DFT results

[PBE+D3(BJ)] SnSb [P4/mmm], ε_[110] = +1.5%, uniaxial (remark: doubtful): average band velocity magnitude at EF = 11.87 10⁵ m/s
[DFT-LDA] L10 FePt, biaxially strained by -1% in the (001) plane: average band velocity magnitude at EF = 4.300 10⁵ m/s, spin polarization P close to the Fermi level = -8.21 %, largest atomic spin magnetic moment = 2.628 μ_B, elastic strain energy = 3.320 meV per atom, average of the two in-plane principal stresses (tension taken as positive) = -4.137 GPa [measured: FePt (P4/mmm): ordered moment = 2.8 μB (for Fe, by neutron diffraction, on a bulk sample)]
[DFT (PBEsol)] hcp La [P63/mmc] (remark: doubtful): average band velocity magnitude at EF = 3.382 10⁵ m/s
[DFT (PBE)] dhcp Cu: average band velocity magnitude at EF = 9.710 10⁵ m/s